Simulation summary

| Compound | Space group | Method | Atomic volume [Å3/atom] | experiment |
|---|---|---|---|---|
| TiZrBa₂S₆ | I4/m | r2SCAN+rVV10 | 23.4 | - |
| Ga₂Cu₂Te₃S | C2 | r2SCAN+rVV10 | 24.5 | - |
| Al₃Tc₂ | P3̄m1 | r2SCAN+rVV10 | 16.4 | - |
| Al₂RuRe₈Si₃ | P4/mmm | r2SCAN | 13.6 | - |
| K₂NaB₃F₁₂ | P2₁3 | r2SCAN+rVV10 | 15.3 | - |
| AlGaSb₂ | R3m | r2SCAN | 29.2 | - |
| PdRb₂H₂ | Fdd2 | r2SCAN | 27.4 | - |
| Sn₁₇In₂ | R3 | r2SCAN+rVV10 | 34.8 | - |
| MgH₃SCl₃ | Pm | HSE06 | 16.4 | - |
| SnK₂Se₃ | Cmce | r2SCAN+rVV10 | 29.3 | - |
| GaLu₃O₆ | Cmc2₁ | r2SCAN | 12.5 | - |
| Pr₄O₅Se | Pm | r2SCAN | 18.4 | - |
| NbLi₂NaSe₄ | C2/m | r2SCAN+rVV10 | 21.2 | - |
| NaCs₂AsF₆ | Fm3̄m | r2SCAN | 17.4 | - |
| CaSrSi | P4/nmm | r2SCAN | 33.6 | CaSrSi (Pnma): volume = 30.63 Å³/atom (diffraction) |
| Rb₃Nb₃O₁₂B₂ | P31m | PBEsol | 13.5 | - |